DFT results

* CdCl2 (R-3m), sheet, 2 layers: HSE06@PBE calculated energy band gap 5.11 eV [lab value: bulk CdCl2 (R-3m): band gap = 6.4 eV (single crystal, near-normal-incidence reflectance)]
* PtCs$_2$Br$_6$, slab model of the (110) surface, ~8 Å thick, outermost Br replaced by H: HSE06 calculated energy band gap 3.70 eV